Calculated properties

Compound & Space group & Case & Method & Remark & Result & measured \\
\hline
Ag1 Ba1 Se3 Y1 & Cmcm & - & r2SCAN+D3(BJ) & - & atomic volume 27 Å³/atom & volume = 26.36 Å³/atom (diffraction) \\
ordered In$_{0.75}$Ga$_{0.25}$P & P3m1 & - & DFT (PBEsol) & - & formation energy -0.2 eV/atom & - \\
Au7 Cu1 Pd1 & P312 & - & DFT-LDA & - & formation energy 0.0 eV/atom & - \\
Cs1 Na1 O4 Os1 & I-4 & (100) in-plane biaxial strain of -0.5% & r2SCAN meta-GGA & - & length of lattice vector c 8.003 Å; crystallographic density D$_x$ 4.190 g/cm³; mean NN distance 2.052 Å; min. Na–1NN distance 2.316 Å; longest Na–X distance (X = first-shell neighbor) 2.324 Å; ε$_⊥$ (normal to the (100) plane) 0.376 % & - \\
ordered Hf$_{0.5}$Ti$_{0.5}$SeTe & P2/m & +1% uniaxial deformation along [010] & r2SCAN-L & - & density of states N(E) averaged over approximately E$_F$ ± 0.2 eV 0.242 states/eV per atom & - \\
Hf2 Nb1 Rh6 Zn3 & Immm & - & MACE-MPA-0 (machine-learned potential) & - & atomic volume 15 Å³/atom & - \\
Ru1 Si2 Zr1 & R-3m & keeping the ZrCoSi$_2$ lattice & SG4 & - & calculated E$_{gap}$ 0.0 eV & - \\
TiRh & Cmcm & on the lattice of VRh & DFT (PBEsol) & - & density of states N(E) averaged over approximately E$_F$ ± 0.4 eV 0.890 states/eV per atom & - \\
Hf1 Se4 Sr2 & I4/mmm & keeping the Ba$_2$HfSe$_4$ lattice & WC & - & calculated lowest direct band-gap energy E$_{dir}$ 0.685 eV & - \\
ordered Ti$_{0.75}$Zr$_{0.25}$ & P-6m2 & - & r2SCAN-L & - & density of states N(E) averaged over approximately E$_F$ ± 0.2 eV 1.027 states/eV per atom; average v$_F$ 2.378 10⁵ m/s & - \\
Ba1 Br1 Cl1 H1 & Pm & pressure: 2 GPa & HSE06+BSE & - & BSE refractive index at 589 nm 1.973 & - \\
Zr8Sn3Ge & P422 & - & DFT-LDA & doubtful: it includes the strain energy of another functional's geometry & formation energy -0.5 eV/atom & - \\
Heusler TiPd$_2$Sn & - & - & DFT (PBEsol) & - & atomic volume 16 Å³/atom & - \\
magnesium tungsten oxide & P2$_1$/c & - & DFT-LDA & - & electron effective mass 2.73 m0 & - \\
ordered Mg$_{0.5}$Cd$_{0.5}$S$_{0.5}$Se$_{0.5}$ & P6$_3$mc & - & SCAN & - & calculated E$_{gap}$ 1.8 eV & - \\
ordered Mg$_{0.6}$Zn$_{0.4}$Se & I-4m2 & +2% uniaxial deformation along [110] & HSE06 hybrid DFT & - & calculated E$_{gap}$ 2.9 eV & - \\